{"compound": "rock-salt RbCl", "space_group": "Fm-3m", "system": "(001) surface, 9.8 Å film", "method": "DFT-LDA", "computed minimum direct energy gap [eV]": 4.609, "measured": "bulk RbCl (rocksalt, Fm-3m): band gap 8.2 eV (80 K, direct, Γ15(3/2)-Γ1 interband threshold, optical absorption)"}
{"compound": "Cd3Pd", "space_group": "Pm-3m, cubic", "system": "neutral cadmium vacancy, 32-atom cell, Pd-rich", "method": "r2SCAN meta-GGA", "E_f [eV]": 0.20}
{"compound": "TiZrHfN3", "space_group": "Imm2, orthorhombic", "system": "(0 1 0) slab, 9.0 Å film", "method": "r²SCAN+rVV10", "E_vac − E_F [eV]": 2.27}
{"compound": "rock-salt yttrium(III) nitride", "system": "(0 0 1) slab, 12.3 Å film", "method": "r2SCAN meta-GGA", "ionization potential (IP) [eV]": 3.32}
{"compound": "SnIn", "space_group": "Pm-3m, cubic", "system": "zinc at the indium position, 1 in 16", "method": "r2SCAN meta-GGA", "remark": "doubtful", "energy of substitution [eV]": 0.21}
{"compound": "TiWTa4C6", "space_group": "C2/m, monoclinic", "method": "SevenNet-0 (machine-learned potential)", "enthalpy of formation [eV/atom]": -0.57}
{"compound": "3R-tantalum disulphide", "system": "two-dimensional (2D) nanosheet, 1 layer", "method": "rSCAN", "E_vac − E_F [eV]": 6.08, "measured": "TaS2 (P63/mmc): work function 5.6 eV"}
{"compound": "In4AsN3", "space_group": "P-43m, cubic", "system": "neutral indium vacancy, 32-atom cell", "method": "DFT (PBEsol)", "avg. 1NN radial relaxation around the defect (+ outward, − inward) [angstrom]": -0.759, "maximum host-atom displacement [angstrom]": 2.174}